MoTe2, sheet, +3.2% biaxial strain in its plane
functional: rSCAN
work function Φ: 4.99 eV

Cr₂Mo₃ (space group P4/mmm, No. 123), uniaxially strained by -1.2% along [001]
functional: DFT (PBEsol)
DOS within ~0.2 eV of EF: 0.636 states/eV per atom
energy relative to the unstrained structure: 2.479 meV atom⁻¹
uniaxial stress σ (positive in tension): -4.763 GPa

ZnIr₂Sc₃ (space group P4/mmm, No. 123)
functional: DFT (r2SCAN)
bulk modulus B0: 131 GPa

cubic perovskite SrNbO3 (space group Pm-3m)
functional: DFT (r2SCAN)
DOS within ~0.2 eV of EF: 0.241 states/eV per atom

Hf4MoSe8Te2 (space group P3m1)
functional: rev-vdW-DF2
E_f: -1.02 eV atom⁻¹

Sn₂SrTe₃ (space group P3̄m1, No. 164)
functional: rVV10+SOC
remark: without LO-TO splitting
maximum zone-center phonon frequency (no LO-TO splitting): 136 1/cm

perovskite thallium manganese trifluoride, uniaxially strained by -1% along [001]
functional: AM05
largest local spin magnetic moment μ_spin: 4.509 μB
experiment: unstrained TlMnF3 (Pm-3m): ordered moment = 4.9 μB (for Mn, neutron powder diffraction)

ScBi₂SbTe₆ (space group Pm, No. 6)
functional: r2SCAN+rVV10
mean bond length between the Sc site and its 6 nearest neighbours: 2.966 Å

VS (space group P63mc)
functional: DFT (r2SCAN)
DOS within ~0.2 eV of EF: 0.537 states/eV per atom
mean Fermi speed: 2.860 10⁵ m/s
spin polarization around the Fermi energy: 96.57 %
largest local spin magnetic moment μ_spin: 2.615 μB

Zn₄SbP₃I₄ (space group Cm, No. 8)
functional: rev-vdW-DF2
E_f: -0.46 eV atom⁻¹

Ag2HgSnSe4 (space group Pmn21)
functional: DFT (PBEsol)
E_f: -0.20 eV atom⁻¹

DyAgCu4 (space group F-43m), on the lattice of UAgCu4
functional: HISS
remark: doubtful: the run may have ended in a false, metastable or unconverged electronic or spin state
DOS within ~0.2 eV of EF: 0.516 states/eV per atom
spin polarization around the Fermi energy: -2.44 %
largest local spin magnetic moment μ_spin: 4.363 μB

Pb2TiRuO6 (space group P4/mmm)
functional: r2SCAN+SOC
calculated band gap: 0.00 eV

BiZn₄Se₂Cl (space group I4/mmm, No. 139)
functional: MACE-MPA-0 (machine-learned potential)
average volume per atom: 21.1 Å^3/atom

manganese diboride (space group P6/mmm, No. 191)
functional: DFT (PBEsol)
remark: not the ground state
min. optical phonon freq. at Γ (imag. as negative): 389.5 1/cm

TiVO4 (space group Pmc21), +0.75% biaxial strain in the (001) plane
functional: DFT (PBEsol)
magnetic moment: 0.16 μB per atom

Zr₃As₄ (space group I4̄3d, No. 220), uniaxially strained by -1.6% along [001]
functional: SevenNet-0 (machine-learned potential)
energy relative to the unstrained structure: 1.342 meV atom⁻¹
uniaxial stress σ (positive in tension): -1.388 GPa

AlInPAs (space group P3m1, No. 156)
functional: hybrid DFT (HSE06)
calculated band gap: 1.60 eV

zirconium titanate (space group P4̄2₁m, No. 113)
functional: r2SCAN+rVV10
calculated min. direct gap: 2.801 eV
experiment: ZrTiO4 (alloy, Pbcn): band gap = 3.65 eV (diffuse reflectance at room temperature)

calcium orthosilicate (space group I4/mmm, No. 139), at 16 gigapascals
functional: hybrid DFT (HSE06)
calculated band gap: 6.11 eV

In₂Ag₃Cu₃ (space group R3̄m, No. 166)
functional: DFT (PBEsol)
average volume per atom: 15.8 Å^3/atom

Cu2SiSe3 (space group Cc), +4.5% biaxial strain in the (100) plane, other dimensions held
functional: DFT (r2SCAN)
calculated band gap: 0.33 eV

Zn₂HgCd₂Te₅ (space group I4̄m2, No. 119)
functional: TASK
directionally averaged hole effective mass (harmonic mean): 0.235 mₑ

CdMgS₂ (space group P3m1, No. 156)
functional: AM05
E_f: -0.95 eV atom⁻¹